Q: What does PBEsol give for sulvanite Cu3VS4 (P-43m)?
A: The computed E_gap is 1.05 eV.
When it is measured, the band gap is 1.3 eV (infrared absorption edge).

Q: What does PBEsol give for monoclinic Ge4Sn4SeS3Te4 (Pm)?
A: The computed E_gap is 0.17 eV.

Q: What does HSE06 give for the (100) surface of monoclinic BaSF (C2/m) (t_film = 8.8 Å)?
A: The computed E_gap is 2.77 eV.
As measured, bulk BaSF (C2/m) has a band gap of 2.7 eV (optical reflectance).

Q: What does HSE06 give for the (110) surface of cubic SrCaGe (F-43m) (t_film = 5.2 Å)?
A: The computed E_gap is 0.56 eV.

Task: estimate the PBEsol result for the (0001) surface of Co3Al4 (R-3m) (6.4 Å film).
Answer: computed E_gap 0.00 eV

Task: estimate the HSE06 result for the (10-11) surface of rhombohedral Pt2Sn5 (R-3m) (t_film = 3.9 Å).
Answer: computed E_gap 0.00 eV

Task: estimate the PBEsol result for tetragonal Sr4Mg3 (I4/mmm).
Answer: computed E_gap 0.00 eV

Task: estimate the GW (G₀W₀@r2SCAN) result for monoclinic Zn3Cd3S2SeTe3 (Cm).
Answer: computed E_gap 1.65 eV

Q: What does HSE06 give for the (001) surface of orthorhombic MoCoNi2 (Cmcm) (t_film = 4.1 Å)?
A: The computed E_gap is 0.00 eV.

Q: What does HSE06 give for the (10-10) surface of Zr6CN2 (P-31m) (9.8 Å film)?
A: The computed E_gap is 0.00 eV.

Q: What does HSE06 give for trigonal Li2ReBr6 (P-31m) (remark: not the ground state)?
A: The computed E_gap is 2.50 eV.

Q: What does HSE06 give for the (100) surface of tetragonal LaPdZnGe2 (I-4m2) (t_film = 4.2 Å)?
A: The computed E_gap is 0.00 eV.

Q: What does evGW0@r2SCAN give for the (001) surface of tetragonal BaCaPb (P4/nmm) (t_film = 8.4 Å)?
A: The computed E_gap is 0.86 eV.

Task: estimate the ωB97X result for tetragonal Ba2HfO4 (I4/mmm).
Answer: computed E_gap 9.74 eV

Q: What does HSE06 give for the (010) surface of orthorhombic WMoIrAg (Pmm2) (t_film = 6.7 Å)?
A: The computed E_gap is 0.00 eV.

Q: What does HSE06 give for the (010) surface of orthorhombic SrAu2SiSe4 (I222) (t_film = 11.6 Å)?
A: The computed E_gap is 2.21 eV.